Ga₇BP₈ (Pm)
functional: PET-OMAD-S (machine-learned potential)
remark: without LO-TO splitting
highest Γ-point phonon frequency: 621 cm-1

cobalt palladium silicide (CoPdSi₂) (P2₁)
functional: PET-OMat-S (machine-learned potential)
remark: without LO-TO splitting
highest Γ-point phonon frequency: 352 cm-1

trigonal Se (P3221), +1.6% biaxial strain in the (0001) plane
functional: PBEsol+D3
remark: without LO-TO splitting
highest Γ-point phonon frequency: 203 cm-1
experiment: unstrained Se (trigonal, P3121): highest zone-centre phonon 233 cm⁻¹ (vibrational spectroscopy)

1T-palladium ditelluride, -1% biaxial strain in the (0001) plane
functional: PBE
remark: without LO-TO splitting
highest Γ-point phonon frequency: 177 cm-1

cubic perovskite potassium nickel trifluoride, +1.6% biaxial strain in the (001) plane, other dimensions held
functional: CHGNet 0.3.0+D3(BJ) (machine-learned potential)
remark: without LO-TO splitting
highest Γ-point phonon frequency: 299 cm-1
experiment: unstrained KNiF3 (cubic perovskite, Pm-3m): highest zone-centre phonon 458 cm⁻¹ (highest of three infrared-active f1u modes, infrared absorption)

Cd₂Zn₅S₆Se (R3m)
functional: SevenNet-l3i5 (machine-learned potential)
remark: without LO-TO splitting
highest Γ-point phonon frequency: 316 cm-1

RhCd2 (P4/mmm)
functional: MACE-MPA-0 (machine-learned potential)
remark: without LO-TO splitting
highest Γ-point phonon frequency: 193 cm-1

dhcp cobalt (P6₃/mmc)
functional: vdW-DF-cx
remark: without LO-TO splitting
highest Γ-point phonon frequency: 241 cm-1